Task: estimate the EAM (force field) result for trigonal TiAu (P-3m1) (2/2 superlattice) (remark: doubtful: it relaxed to a cell whose proportions differ from the given one's by over 8%).
Answer: mean atomic volume 17.7 Å³/atom
Experiment gives TiAu (Pm-3m) a volume of 17.23 Å³/atom (diffraction).

Task: estimate the HSE06@PBE result for a sheet of plumbous bromide (two monolayers in the same orientation, bromine above bromine).
Answer: calculated VBM–CBM gap 3.52 eV

Task: estimate the PET-OMat-S+D3(BJ) (machine-learned potential) result for a sheet of PtSSe (two layers, parallel, Se over S).
Answer: binding energy per unit area between the two layers 0.304 J/m²

Q: What does SevenNet-0 (machine-learned potential) give for tetragonal MgZnCd2O4 (P-4m2) (1/1 superlattice)?
A: The C44 is 42.92 GPa, the Voigt-Reuss-Hill Poisson ratio ν_VRH is 0.378, the longitudinal wave velocity of the polycrystalline aggregate is 5.198 km/s, the S-wave velocity of the polycrystalline material is 2.303 km/s and the Debye temperature from elastic constants is 316.9 K.

Q: What does PBEsol+D3(BJ) give for a sheet of LaLuGeI2 (two layers, parallel, I over Lu) (remark: doubtful: the gap is so narrow that the bands may be crossed or inverted)?
A: The calculated minimum direct band gap is 0.274 eV.

Q: What does LDA give for orthorhombic Fe4Co2AgAu (Pmmm) (1/1 superlattice)?
A: The DOS within ~0.4 eV of E_F is 0.933 states/eV per atom, the spin polarization around the Fermi energy is -49.31 % and the largest on-site spin moment is 2.570 Bohr magnetons.

Task: estimate the MACE-MPA-0+D3(BJ) (machine-learned potential) result for In2AlGaAsSb3 (Pmm2) (1 + 1 superlattice).
Answer: bulk elastic modulus 52 GPa

Task: estimate the r²SCAN result for tetragonal Re6GaIr (P4/mmm) (1/1 superlattice).
Answer: DOS within ~0.4 eV of E_F 0.919 states/eV per atom